DFT-PBEsol run on Ca3Ga4Si2 (C2/m) finished: calculated band gap = 0.0 eV
PET-OMAD-S (machine-learned potential) run on Ag7Mg (Fmmm) finished: lowest optical phonon at the zone centre (negative if imaginary) = 78.76 cm⁻¹
DFT-r2SCAN run on orthorhombic CuAgC4N6 (Amm2), +2% biaxial strain in the (001) plane, other dimensions held finished: calculated band gap = 2.6 eV
DFT-PBEsol run on LiCa5Zn5Sn (Imm2) finished: energy of formation = -0.3 eV/atom
DFT-r2SCAN run on monoclinic Pb7S5Se2 (C2/m) (remark: doubtful) finished: mean electron mass = 0.17 m_e
DFT-PBEsol run on trigonal TaFeAgO6 (P312) finished: volume = 11 Å³/atom
r²SCAN+rVV10 run on orthorhombic TaReTe4 (Pmmn) finished: energy of formation = -0.2 eV/atom
DFT (LDA) run on monoclinic C28H22O2S4 (P21/c), at 2 GPa finished: volume = 9 Å³/atom; vs observed: C28H22O2S4 (P21/c) at ambient pressure: volume 10.96 Å³/atom (173 K, diffraction)